Q: What does LC-ωPBE give for ScNbO4 (space group C2/m, no. 12)?
A: The computed band gap is 10.51 eV.
When ScNbO4 (monoclinic wolframite-type, P2/c) is measured, the band gap is 4.8 eV (powder, UV-vis diffuse reflectance).

Task: estimate the LDA result for B4P2AsSb (space group P-4m2, no. 115).
Answer: formation energy -0.06 eV/atom

Task: estimate the MACE-MPA-0 (machine-learned potential) result for Rh4NiAu (space group P4/mmm).
Answer: elastic constant C44 95.19 GPa, Poisson's ratio (Hill average) 0.315, longitudinal speed of sound in a polycrystal 4.940 km/s, transverse speed of sound in a polycrystal 2.566 km/s and elastic Debye temperature 352.0 K

Task: estimate the rVV10 result for AuBrCl (space group P21/m).
Answer: density 6.306 g/cm³, mean distance to the nearest neighbour 2.539 Å, lattice constant a 6.688 Å, lattice constant b 3.746 Å, lattice constant c 7.142 Å and β of the conventional cell 113.2 °

Q: What does PBEsol give for Mg2Sn2P3As (space group C2, no. 5) (+1.5% (001) biaxial strain)?
A: The energy relative to the unstrained cell is 3.125 meV/atom and the mean in-plane stress, positive in tension is 1.301 GPa.

Task: estimate the MACE-MPA-0 (machine-learned potential) result for Ca3Ru2Au (space group P4/mmm, no. 123).
Answer: elastic constant C44 24.32 GPa and Poisson's ratio (Hill average) 0.353

Task: estimate the PBEsol result for hcp Mg (space group P63/mmc, no. 194) (-3.6% [11-20] uniaxial strain).
Answer: density of states within about 0.2 eV of the Fermi level 0.398 states/eV per atom, mean Fermi velocity 9.445 10⁵ m/s, Drude plasma energy (mean over directions) 7.733 eV, resistivity times mean free path, ρλ (mean over directions) 9.460 10⁻¹⁶ Ω m² and uniaxial stress, positive in tension -1.790 GPa

Q: What does PET-OMat-S (machine-learned potential) give for RhTeS2 (space group C2/m) (+2.4% biaxial strain in the (001) plane) (remark: without LO-TO splitting)?
A: The highest zone-center phonon is 327 cm-1.

Task: estimate the MACE-MPA-0 (machine-learned potential) result for WMo4C5 (space group P-6m2, no. 187).
Answer: volume 10.3 Å³/atom

Q: What does HISS give for body-centered cubic Na (-1.5% (111) biaxial strain)?
A: The computed band gap is 0.00 eV.
Measurements on unstrained Na (bcc, Im-3m) find a band gap of 0 eV (a metal, no gap).

Task: estimate the OFR2 result for L10 FePt (space group P4/mmm, no. 123).
Answer: density of states within about 0.2 eV of the Fermi level 0.613 states/eV per atom, mean Fermi velocity 5.414 10⁵ m/s, spin polarisation near the Fermi level -39.23 % and largest spin moment on one atom 2.963 μB
As measured, FePt (P4/mmm) has an ordered moment of 2.8 μB (for Fe, by neutron diffraction, on a bulk sample).

Task: estimate the PET-OMat-S (machine-learned potential) result for Ba2Pt3Ga (space group Pmm2, no. 25).
Answer: volume 26.9 Å³/atom